DFT results

When BaAl$_2$Si$_2$ (P$\bar{3}$m1, trigonal) is calculated with DFT (LDA), the volume is 23.2 Å³ per atom. In experiments on BaAl2Si2 (Pnma), the volume is 23.17 Å³/atom (90 K, diffraction). We ran DFT-PBEsol on Co$_6$Zn$_3$Si$_2$Ge (Cmmm, orthorhombic) (-1% isotropic strain within the (001) plane) and found that its volume is 11.0 Å³ per atom. We ran PET-MAD-S 1.6 (machine-learned potential) on Sr$_2$Rh$_3$Zn (R$\bar{3}$m, rhombohedral) and found that its formation energy per atom is -0.38 eV atom⁻¹. When ordered AlSe$_{0.5}$S$_{0.5}$ (P2/m, monoclinic) is calculated with B3PW91, the calculated VBM–CBM gap is 2.74 eV. When KNaCdSnS4 (I-4) is calculated with SCAN+rVV10, the hole conductivity effective mass (directional harmonic mean) is 0.922 m₀. When Y$_2$ScAlN$_4$ (R3m, rhombohedral) is calculated with LAK, the calculated VBM–CBM gap is 0.85 eV. We ran DFT-PBEsol on TaFeIr2 (I-4m2) (remark: not the ground state) and found that its volume is 13.9 Å³ per atom. We ran HSEsol on Cs$_2$KAuF$_6$ (Fm$\bar{3}$m, cubic) (fixed Cs$_2$KCuF$_6$ cell) (remark: doubtful: a missing or small moment may come from starting with too little spin, or none) and found that its calculated VBM–CBM gap is 0.00 eV. We ran DFT-PBEsol on Cd$_2$ZnSeTe$_2$ (Imm2, orthorhombic) and found that its v$_t$ (polycrystal) is 1.706 km/s and its Debye characteristic temperature from elastic data is 183.7 K. When WTa (Fd$\bar{3}$m, cubic) (fixed WMo cell) is calculated with DFT-PBEsol (remark: doubtful), the mean Fermi velocity ⟨v$_F$⟩ is 7.585 10⁵ m/s. When Zn$_2$HfO$_4$ (Imma, orthorhombic) is calculated with DFT-PBEsol, the static k value is 16.9. When HgSc4As4Se (R3m) (+3% uniaxial strain along [11-20]) is calculated with hybrid DFT (HSE06), the c-axis length is 52.06 Å, the density is 4.400 g/cm³, the average nearest-neighbor distance ⟨d$_{NN}$⟩ is 2.613 Å, the minimum distance from Se to its nearest neighbors is 2.571 Å, the first-shell Se bond distance (max.) is 2.766 Å and the average lateral strain is -1.345 %. We ran vdW-DF3-opt1 on ZrTeHBr (R3m, rhombohedral) and found that its calculated E$_g$ (direct) is 1.687 eV. We ran DFT (r2SCAN) on NiAl (P213) and found that its calculated VBM–CBM gap is 0.00 eV. In experiments on NiAl (CsCl structure, Pm-3m), the band gap is 0 eV (metallic, no gap). We ran DFT-PBEsol on rubidium dibromoiodide (R$\bar{3}$m, rhombohedral) and found that its m$_e$* is 0.72 m₀. When ZrTiNb$_2$N$_4$ (Pmm2, orthorhombic) is calculated with MACE-MPA-0 (machine-learned potential), the volume is 10.8 Å³ per atom. We ran r2SCAN+D4 on brownmillerite dicalcium aluminate and found that its minimum optical phonon frequency ω$_{min}$ at the Γ point (imaginary modes negative) is 163.7 cm^-1, its average high-frequency dielectric constant is 3.211 and its long-wavelength refractive index n$_∞$ averaged over polarisation directions is 1.792. When TiSi$_3$C$_4$ (Pmm2, orthorhombic) (+0.5% isotropic strain within the (001) plane) is calculated with DFT-PBEsol, the energy relative to the unstrained structure is 0.554 meV per atom and the mean in-plane stress (negative in compression) is 1.611 GPa. We ran DFT (r2SCAN) on sinoite (disilicon dinitride oxide) (uniaxial [001] strain of -1.5%) and found that its first-shell O bond distance (max.) is 1.626 Å and its average lateral strain is 0.167 %. When TiSn2O6 (P-31m) is calculated with hybrid DFT (HSE06), the calculated VBM–CBM gap is 3.98 eV. We ran GW (G0W0 from HSE06) on ScInAu$_2$O$_6$ (P2/m, monoclinic) and found that its calculated VBM–CBM gap is 2.75 eV. We ran DFT (r2SCAN) on hexagonal close-packed strontium and found that its calculated VBM–CBM gap is 0.00 eV. Experiment gives Sr (Fm-3m) a band gap of 0 eV (a metal, no gap). We ran DD-r2SCANH on InPbCrF6 (P3) and found that its calculated VBM–CBM gap is 4.05 eV. We ran rMS-RPBEl on VAgSi$_2$ (P4/mmm, tetragonal) and found that its volume is 14.6 Å³ per atom. We ran DFT (LDA) on ordered Sn$_{0.1}$Si$_{0.9}$ (I$\bar{4}$, tetragonal) and found that its hole conductivity effective mass (directional harmonic mean) is 0.211 m₀. When HfAuZn$_2$ (F$\bar{4}$3m, cubic) is calculated with DFT (r2SCAN), the formation energy per atom is -0.30 eV atom⁻¹. When CaTiPd$_2$ (P4/mmm, tetragonal) is calculated with MS-PBEl (remark: doubtful), the mean Fermi velocity ⟨v$_F$⟩ is 3.543 10⁵ m/s. When Y$_2$InO (R$\bar{3}$m, rhombohedral) is calculated with DFT (r2SCAN), the volume is 20.6 Å³ per atom. When RuAl$_7$ (Cmmm, orthorhombic) is calculated with hybrid DFT (HSE06) (remark: without LO-TO splitting), the highest-frequency Γ mode without LO–TO splitting is 372 cm^-1. When Sr$_2$SCl$_2$ (P$\bar{3}$m1, trigonal) is calculated with HSE06+D3(BJ), the m$_e$* is 0.54 m₀. When YIn$_2$GaN$_4$ (P$\bar{4}$2m, tetragonal) (fixed YScIn$_2$N$_4$ cell) is calculated with RS-DDH, the calculated E$_g$ (direct) is 1.699 eV. We ran HSEsol+SOC on MgHgBeS3 (Imm2) (-3% biaxial strain in the (001) plane) and found that its calculated VBM–CBM gap is 2.55 eV.